DFT results

At the PBE level, ordered CaZr0.5Ti0.5O3 [I4/m, tetragonal] shows a cell volume per atom of 12 Å3/atom. At the PET-OMat-S (machine-learned potential) level, ZrNbO4 [P4/mmm] shows a cell volume per atom of 11 Å3/atom. According to LDA, ordered Ge0.75Sn0.25S0.5Te0.5 [P4/mmm, tetragonal] (at 0.5 GPa) has a cell volume per atom of 23 Å3/atom. At the PBE level, Ag1 Na1 Se1 [Pnma, orthorhombic] shows a cell volume per atom of 22 Å3/atom. According to PBE, MoCoNi2 [F-43m] has a cell volume per atom of 12 Å3/atom. According to PBEsol, LaFe3O6 [P3m1] (remark: not the ground state) has a cell volume per atom of 12 Å3/atom. According to PBEsol, Cr1 Mo1 O6 [Amm2, orthorhombic] (under biaxial strain of +3.6% in the (001) plane) has a cell volume per atom of 14 Å3/atom. At the PBEsol level, As3 Ga1 In2 [P3m1, trigonal] shows a cell volume per atom of 26 Å3/atom. According to PBEsol, Nb1 O6 Pb2 Sc1 [Amm2, orthorhombic] (under biaxial strain of -1% in the (001) plane) has a cell volume per atom of 14 Å3/atom. According to LDA, ordered Cd0.75Zn0.25S [P3m1, trigonal] (under biaxial strain of +2.4% in the (0001) plane) has a cell volume per atom of 23 Å3/atom. According to AM05, ordered SrZr0.5Hf0.5O3 [Amm2, orthorhombic] has a cell volume per atom of 14 Å3/atom. According to PBEsol, Ba2 Ga1 O6 Os1 [Fm-3m, cubic] (remark: not the ground state) has a cell volume per atom of 13 Å3/atom. At the LDA level, Co [Fm-3m] (remark: doubtful) shows a cell volume per atom of 10 Å3/atom. In the lab, it shows a volume of 11.13 Å³/atom (291 K, diffraction). According to PBEsol, Ag1 Cl2 Li1 [R-3m, rhombohedral] has a cell volume per atom of 18 Å3/atom. At the PBE level, Mo [Im-3m] (+1.5% biaxial strain in the (001) plane) shows a cell volume per atom of 16 Å3/atom. Measurements on unstrained Mo (Im-3m) find a volume of 15.57 Å³/atom (diffraction). According to BLYP, Ag1 Al1 [P-6m2, hexagonal] has a cell volume per atom of 18 Å3/atom. Measurements on Ag1 Al1 (R-3m) find a volume of 17.18 Å³/atom (diffraction).